First-principles data

Crystal	Space group	System	Theory	Remark	Result	measured
orthorhombic cobalt sesquiselenide	Pbcn, No. 60	-	r2SCAN+rVV10	-	energy of formation -0.3 eV/atom	-
monoclinic YAl3Te6(100)	P2/m, No. 10	-	r2SCAN+rVV10	-	surface energy 0.3 J/m2	-
Y4Ge3	I-43d	(100) surface	DFT (r2SCAN)	-	surface energy 1.3 J/m2	-
trigonal KNb2CS2	P-3m1, No. 164	-	DFT (r2SCAN)	-	net moment 0.0 μB/atom	-
Sr3SiO5	P4/ncc	-	r2SCAN+U ΔSCF, scaled to measurement	-	energy of Ce³⁺'s lowest 4f-5d absorption 2.95 eV; energy of Ce³⁺'s 5d-4f emission 2.49 eV	-
Cu3NbO6	Ia-3	-	DFT (r2SCAN)	-	volume 11 Å³/atom	-
trigonal CsPa3O2N4	P-3m1, No. 164	-	r2SCAN+rVV10	-	bulk modulus 134 GPa	-
orthorhombic Sc2VO5(110)	Cmc2_1, No. 36	-	r2SCAN+rVV10	-	surface energy 0.9 J/m2	-
tetragonal Li2Ni2Al3	I4/mmm, No. 139	-	DFT (r2SCAN)	-	bulk modulus 53 GPa	-
orthorhombic Ag2ZrSiO5	Pnna, No. 52	-	DFT (r2SCAN)	-	density 5.97 g/cm³; energy above competing phases 78 meV/atom; cohesive energy 5.60 eV/atom	-
monoclinic AlSi23C23N	Cm, No. 8	-	hybrid DFT (HSE06)	-	calculated band gap 2.6 eV	-
rhombohedral discandium carbide	R-3m, No. 166	-	r2SCAN+D4	-	volume 18 Å³/atom	-
orthorhombic VNiP	Pnma, No. 62	-	DFT (r2SCAN)	-	energy of the cheapest swap of two unlike atoms 1.28 eV	-
Cr2CoB2	P4/mbm	-	DFT (r2SCAN)	-	density 6.84 g/cm³; energy above competing phases 25 meV/atom; cohesive energy 5.13 eV/atom; states at Fermi level 0.47 per eV per atom	-
tetragonal TaMo7Ge4Si12	P4/mmm, No. 123	-	DFT (r2SCAN)	-	shear modulus 177 GPa; Young's modulus 413 GPa	-
monoclinic SrLaPrCo2ThO8	Cm, No. 8	-	hybrid DFT (HSE06)	4f levels left out	calculated least direct gap 3.50 eV	-
orthorhombic Rb3Mg2ZnAs3	Pmmn, No. 59	-	HSE06+D3	-	volume 26 Å³/atom	-
monoclinic Li2MgNb4O8	P2/m, No. 10	-	DFT (r2SCAN)	-	energy of formation -2.7 eV/atom	-
orthorhombic copper iodide	Cmcm, No. 63	-	HSE06+D3	-	calculated band gap 3.0 eV	CuI (zincblende, F-43m): band gap 3.1 eV
hexagonal LaOsSiH2	P6_3/mmc, No. 194	-	DFT (PBEsol)	-	bulk modulus 124 GPa	-
tetragonal RbGdTiO4	P-42_1m, No. 113	-	DFT (r2SCAN)	-	density 5.87 g/cm³; energy above competing phases 0 meV/atom; cohesive energy 6.19 eV/atom	-
rhombohedral ThMo6Se6S2	R-3, No. 148	-	r2SCAN+rVV10	-	bulk modulus 100 GPa	-
monoclinic Fe2Pd7	C2/m, No. 12	-	DFT (r2SCAN)	-	largest atomic moment 3.55 μB; magnetisation 0.79 T; size of the spin polarisation at Fermi level 65 %; lead of parallel spins over the best other order 15 meV per magnetic atom	-
hexagonal Ca3SbN	P6_3/mmc, No. 194	-	DFT (r2SCAN)	-	volume 23 Å³/atom	Ca3SbN (Pm-3m): volume 22.87 Å³/atom (diffraction)
Pb2V2O7	C2/m	-	DFT (r2SCAN)	-	density 5.84 g/cm³; energy above competing phases 6 meV/atom; cohesive energy 5.36 eV/atom	Pb2V2O7 (chervetite, P21/c): density 6.49 g/cm³
triclinic OsNb8Mo3O32(001)	P1, No. 1	-	DFT (r2SCAN)	-	surface energy 0.9 J/m2	-
orthorhombic Cu2SiO3	Amm2, No. 38	-	the study of doping limits (r2SCAN, against HSE06's band edges)	-	n-type doping limit below the conduction-band bottom 1.31 eV	-
Sr2Cu(AsO4)2	C2/m	-	r2SCAN+U	-	net moment 0.0 μB/atom	-
trigonal ZnIn3Te5	P3m1, No. 156	-	rev-vdW-DF2	-	density 5.64 g/cm³; energy above competing phases 78 meV/atom; states at Fermi level 0.45 per eV per atom	-
cubic PtCu7	Fm-3m, No. 225	-	DFT (r2SCAN)	-	density 11.04 g/cm³; energy above competing phases -7 meV/atom; cohesive energy 4.21 eV/atom; states at Fermi level 0.24 per eV per atom	-
scheelite holmium orthoarsenate	-	-	hybrid DFT (HSE06)	4f levels left out	calculated band gap 6.1 eV	-
trigonal BaSiTeO6(11-22)	P312, No. 149	-	r2SCAN+rVV10	about 0.5 eV more on a face of like energy	semilocal ionisation energy 7.13 eV; semilocal electron affinity 2.93 eV	-